DFT-r2SCAN gives Fe8Sb3As in I4mm a density of 7.761 g/cm³, a mean distance to the nearest neighbour of 2.528 Å, a lattice constant a of 5.627 Å, a lattice constant c of 11.99 Å, a mean distance from As to its 9 nearest neighbours of 2.704 Å and a mean distance from Sb to its 9 nearest neighbours of 2.758 Å.
DFT-r2SCAN predicts that HfZr<sub>3</sub>Au<sub>4</sub>Al<sub>4</sub> in Imm2 has a density of 10.04 g/cm³, a lattice constant a of 4.346 Å, a lattice constant b of 13.63 Å, a lattice constant c of 7.522 Å, a mean distance from Zr to its 14 nearest neighbours of 3.096 Å and a mean distance from Hf to its 14 nearest neighbours of 3.075 Å.
DFT-r2SCAN predicts that lead(II) titanate in R3m has a density of 8.025 g/cm³, a mean distance to the nearest neighbour of 1.984 Å, a lattice constant a of 5.589 Å, a lattice constant c of 6.955 Å and a mean distance from the Ti site to its 6 nearest neighbours of 2.000 Å. As measured, PbTiO3 (macedonite, tetragonal perovskite, P4mm) has a density of 7.82 g/cm³.
DFT-r2SCAN gives ZrRuAuZn in Pmmm a density of 11.59 g/cm³, a mean distance to the nearest neighbour of 2.718 Å, a lattice constant a of 3.728 Å, a lattice constant b of 3.957 Å, a lattice constant c of 4.417 Å and a mean distance from the Au site to its 14 nearest neighbours of 2.982 Å.
DFT-r2SCAN predicts that Sn<sub>2</sub>Be<sub>2</sub>SSe<sub>3</sub> in P3m1 has a density of 4.325 g/cm³, a mean distance to the nearest neighbour of 2.399 Å, a lattice constant a of 3.723 Å, a lattice constant c of 16.77 Å and a mean distance from the Sn site to its 4 nearest neighbours of 2.925 Å.
DFT-r2SCAN predicts that CaRu<sub>2</sub>P<sub>2</sub> in I4/mmm has a density of 6.264 g/cm³, a mean distance to the nearest neighbour of 2.488 Å, a lattice constant a of 4.046 Å, a lattice constant c of 9.851 Å and a mean distance from the Ca site to its 16 nearest neighbours of 3.170 Å. Measurements on it find a = 4.046, c = 9.771 Å (X-ray diffraction).
r2SCAN+rVV10 predicts that Ge2SSe2Te in P3m1 has a density of 5.506 g/cm³, a mean distance to the nearest neighbour of 2.567 Å, a lattice constant a of 3.576 Å, a lattice constant c of 12.60 Å and a mean distance from the Ge site to its 6 nearest neighbours of 2.600 Å.
DFT-HSE06 predicts that Ga<sub>7</sub>N<sub>3</sub>Sb<sub>4</sub> in R3 has a density of 6.194 g/cm³, a mean distance to the nearest neighbour of 2.218 Å, a lattice constant a of 10.03 Å, a lattice constant c of 9.393 Å and a mean distance from Sb to its 4 nearest neighbours of 2.621 Å.
DFT-r2SCAN gives PdNiCu4 in P4/mmm a density of 9.778 g/cm³, a mean distance to the nearest neighbour of 2.487 Å, a lattice constant a of 2.675 Å, a lattice constant c of 9.954 Å and a mean distance from the Pd site to its 12 nearest neighbours of 2.642 Å.
DFT-r2SCAN predicts that AlGeP in P3m1 has a density of 3.388 g/cm³, a mean distance to the nearest neighbour of 2.377 Å, a lattice constant a of 3.917 Å, a lattice constant c of 9.634 Å and a mean distance from the Ge site to its 4 nearest neighbours of 2.422 Å.
DFT-r2SCAN predicts that W<sub>2</sub>AlSi<sub>3</sub> in P4mm has a density of 9.593 g/cm³, a mean distance to the nearest neighbour of 2.608 Å, a lattice constant a of 3.212 Å, a lattice constant c of 8.038 Å and a mean distance from the Al site to its 10 nearest neighbours of 2.673 Å.
DFT-r2SCAN predicts that MnGa<sub>2</sub>Sn<sub>6</sub> in P-62m (remark: not the ground state) has a density of 7.064 g/cm³, a mean distance to the nearest neighbour of 2.873 Å, a lattice constant a of 7.629 Å, a lattice constant c of 4.229 Å and a mean distance from the Sn site to its first shell of neighbours of 3.282 Å.
DFT-r2SCAN gives K<sub>2</sub>AlGaTe<sub>4</sub> in I-42m a density of 4.354 g/cm³, a mean distance to the nearest neighbour of 2.864 Å, a lattice constant a of 8.650 Å, a lattice constant c of 6.986 Å and a mean distance from the Ga site to its 4 nearest neighbours of 2.657 Å.
DFT-PBEsol gives HfV<sub>2</sub>Se<sub>4</sub> in Imma a density of 7.324 g/cm³, a mean distance to the nearest neighbour of 2.558 Å, a lattice constant a of 8.252 Å, a lattice constant b of 8.259 Å, a lattice constant c of 7.934 Å and a mean distance from the Se site to its 7 nearest neighbours of 2.791 Å.
DFT-r2SCAN gives CaBaTi<sub>2</sub>O<sub>6</sub> in Amm2 a density of 4.857 g/cm³, a mean distance to the nearest neighbour of 2.006 Å, a lattice constant a of 3.855 Å, a lattice constant b of 7.693 Å and a mean distance from the Ba site to its 4 nearest neighbours of 2.711 Å.
DFT-r2SCAN predicts that YbPdAu4 in F-43m has a density of 15.43 g/cm³, a mean distance to the nearest neighbour of 2.880 Å, a lattice constant a of 7.717 Å and a mean distance from the Au site to its 6 nearest neighbours of 2.728 Å.
DFT-r2SCAN gives rock salt beryllium monoxide a density of 3.505 g/cm³, a mean distance to the nearest neighbour of 1.810 Å, a lattice constant a of 3.619 Å and a mean distance from the Be site to its 6 nearest neighbours of 1.810 Å. Experiment gives BeO (P63mc) a density of 3 g/cm³ (fiber).
DFT-r2SCAN predicts that ZnIn2SnN4 in Pmm2 has a density of 6.680 g/cm³, a mean distance to the nearest neighbour of 2.067 Å, a lattice constant a of 3.462 Å, a lattice constant b of 6.939 Å, a lattice constant c of 4.861 Å and a mean distance from In to its 4 nearest neighbours of 2.161 Å.
DFT-r2SCAN gives SrPtNi in Imma a density of 10.35 g/cm³, a mean distance to the nearest neighbour of 2.803 Å, a lattice constant a of 5.291 Å, a lattice constant b of 5.534 Å, a lattice constant c of 7.484 Å and a mean distance from the Pt site to its 6 nearest neighbours of 2.707 Å.
DFT-r2SCAN gives MgCd2ZnS4 in P-42m a density of 3.972 g/cm³, a mean distance to the nearest neighbour of 2.414 Å, a lattice constant a of 5.694 Å, a lattice constant c of 5.710 Å and a mean distance from the S site to its 4 nearest neighbours of 2.470 Å.
DFT-r2SCAN predicts that AlIn<sub>3</sub>Sb<sub>2</sub>Bi<sub>2</sub> in Fmm2 has a density of 6.087 g/cm³, a mean distance to the nearest neighbour of 2.771 Å, a lattice constant a of 9.243 Å, a lattice constant b of 9.284 Å, a lattice constant c of 13.14 Å and a mean distance from In to its 4 nearest neighbours of 2.878 Å.
DFT-r2SCAN gives MoIr<sub>4</sub>Al<sub>5</sub> in P4/mmm a density of 12.10 g/cm³, a mean distance to the nearest neighbour of 2.598 Å, a lattice constant a of 2.972 Å, a lattice constant c of 15.54 Å and a mean distance from the Mo site to its 12 nearest neighbours of 2.804 Å.
DFT-r2SCAN predicts that MgCd<sub>5</sub>Pt<sub>4</sub>Au<sub>2</sub> in I4/mmm has a density of 14.04 g/cm³, a mean distance to the nearest neighbour of 2.841 Å, a lattice constant a of 4.230 Å, a lattice constant c of 23.26 Å, a mean distance from Mg to its 12 nearest neighbours of 2.864 Å and a mean distance from Cd to its 12 nearest neighbours of 2.920 Å.
DFT-r2SCAN gives Sc<sub>2</sub>Te in P6<sub>3</sub>/mmc a density of 4.563 g/cm³, a mean distance to the nearest neighbour of 2.922 Å, a lattice constant a of 3.767 Å, a lattice constant c of 12.88 Å and a mean distance from the Te site to its 6 nearest neighbours of 2.922 Å.